| Compound | Symmetry | Case | Theory | Remark | Result | observed |
|---|---|---|---|---|---|---|
| LuScZr2O7 | Imma | - | BLYP | - | calculated Eg^dir 2.203 eV | - |
| cubic BiRb3 | Fm-3m | - | PET-OMAD-S (machine-learned potential) | - | mean atomic volume 44.3 Å³ per atom | - |
| ordered Ta0.5Nb0.5N | P4/mmm | - | r²SCAN | - | formation energy from the elements -1.06 eV per atom | - |
| Zn2VSc | P4/mmm | FM spin arrangement | DFT-LDA | - | spin polarization around the Fermi energy 4.59 % | - |
| PbHfSrBaO6 | Pmmm | lattice fixed to that of BaSrHfTiO6 | GGA-PBE | doubtful | electron effective mass m* 0.35 m₀ | - |
| Cd2Sb2O7 (cadmium pyroantimonate) | Fd-3m | (001)-plane biaxial strain: -3% | GGA-PBEsol | - | calculated Eg^dir 0.659 eV | - |
| LiSr2CBr | P4/mmm | - | PET-OMAD-S (machine-learned potential) | without LO-TO splitting | highest phonon wavenumber at q = 0 (without LO–TO splitting) 557 cm^-1 | - |
| CrVI6 | - | 2D sheet | revPBE | - | largest local magnetic moment (spin contribution) 2.822 μB | - |
| Si2N2O | Cmc21 | - | GW (G₀W₀@PBEsol) | - | calculated Eg^dir 7.069 eV | - |
| willemite-II silicon nitride | - | (111)-plane biaxial strain: -0.5% | SevenNet-0 (machine-learned potential) | - | mean atomic volume 9.7 Å³ per atom | unstrained Si3N4 (P63/m): volume 10.40 Å³/atom (295 K, diffraction) |
| Ag2PbPBr | Cmmm | on the lattice of K2PbPBr | GGA-PBE | doubtful | density of states within about 0.2 eV of the Fermi energy 0.477 states/eV per atom | - |
| MoZrN2 | P4/mmm | - | AM05 | - | mean atomic volume 10.9 Å³ per atom | - |